MgZnO₂ (space group #115), +5.4% shear deformation between [100] and [001]
functional: HSE06@PBE
calculated Eg: 3.8 eV
experimental value: MgZnO2 (alloy, P63mc): band gap 4.5 eV (film)

AlInGa₆Sb₆As₂ (space group #44), uniaxial strain ∥ [010]: -2.4%
functional: r²SCAN
energy relative to the unstrained structure: 4.369 meV per atom
σ (uniaxial, tension positive): -2.145 GPa

AuInSe₂ (space group #156)
functional: r²SCAN
remark: doubtful
mean Fermi speed: 3.666 10⁵ m/s

Ag₆CoO₄ (space group #186)
functional: PBE+U
unit-cell parameter a: 7.704 Å
cell length c: 6.160 Å

4H-SiC, +1.2% (0001) biaxial strain
functional: r²SCAN
calculated Eg: 2.6 eV
experimental value: unstrained SiC (4H, P63mc): band gap 3.26 eV (300 K)

Ga₂SbCl (space group #187)
functional: rev-vdW-DF2
enthalpy of formation: -0.3 eV per atom

YAgO₂ (space group #194)
functional: MACE-MPA-0 (machine-learned potential)
enthalpy of formation: -2.4 eV per atom

GaTe, freestanding sheet
functional: PBE
mh* (harmonic average over directions): 2.199 m_e

gamma-MoC
functional: RPBE
ρλ figure of merit for basal-plane transport: 15.24 10⁻¹⁶ Ω m²
product of resistivity and electron mean free path along the c direction: 18.43 10⁻¹⁶ Ω m²

NaLuTi₂O₆ (space group #38), pressurized to 5 GPa
functional: PBE
mh* (harmonic average over directions): 1.491 m_e

AgGaTe₂ (space group #122)
functional: MACE-MPA-0 (machine-learned potential)
C44: 20.69 GPa
νH: 0.328
polycrystalline P-wave velocity: 3.152 km s⁻¹
polycrystalline transverse sound velocity: 1.595 km s⁻¹
Debye temperature ΘD from the average sound velocity: 168.1 K
experimental value: longitudinal speed of sound 2.99 km/s, Debye temperature 212 K (chalcopyrite)

HfZrO₄ (space group #59)
functional: MACE-MPA-0 (machine-learned potential)
volume per atom: 12 A^3/atom

CoCu₃ (space group #47)
functional: SevenNet-l3i5 (machine-learned potential)
compression modulus: 191 GPa

Ba2ZrTiO6 (space group Pmm2), -2% biaxial strain in the (001) plane
functional: rigid-ion Morse (force field)
remark: doubtful
volume per atom: 13 A^3/atom

WMoS₂Se₂ (space group #6), -1.5% (001) biaxial strain
functional: GFN1-xTB (tight binding)
electron band mass: 0.71 m_e

In₃Ag₅O₄ (space group #12)
functional: PET-OMat-S (machine-learned potential)
volume per atom: 20 A^3/atom

MnCoNi6 (space group P4/mmm)
functional: MEAM (force field)
volume per atom: 11 A^3/atom

1T-HfS₂
functional: PBE+D3(BJ)
Hill-averaged shear modulus GH: 29.03 GPa
Hill-averaged Young's modulus: 70.22 GPa
C11: 147.1 GPa
C12: 27.27 GPa
C13: 8.42 GPa

NbSTe, freestanding sheet
functional: PBE
nearest-neighbor distance averaged over all atoms: 2.574 Å
separation of the outermost nuclei along the surface normal: 3.963 Å
unit-cell parameter a: 3.457 Å
unit-cell parameter b: 18.36 Å
average Nb-site bond length (6 nearest neighbors): 2.656 Å

Ti₄ZrS₂Se₈ (space group #164), pressurized to 6 GPa
functional: PBE+D3(BJ)
unit-cell parameter a: 3.406 Å
cell length c: 27.84 Å
ρ: 5.812 g cm⁻³
nearest-neighbor distance averaged over all atoms: 2.501 Å
average Ti-site bond length (6 nearest neighbors): 2.483 Å

SrGa₂O₄ (space group #9)
functional: PBEsol
mh* (harmonic average over directions): 1.353 m_e

Cs₂S₃ (space group #36)
functional: HSE06@PBE
calculated smallest direct gap: 2.443 eV

HfZr₃O₈ (space group #111), +2% (001) biaxial strain
functional: PET-OMat-S (machine-learned potential)
energy relative to the unstrained structure: 14.87 meV per atom
average in-plane normal stress (+ tensile, − compressive): 10.00 GPa

Sn₃S₄Se₂ (space group #8), -1.5% (001) biaxial strain
functional: r2SCAN+D3(BJ)
remark: doubtful
electron band mass: 0.39 m_e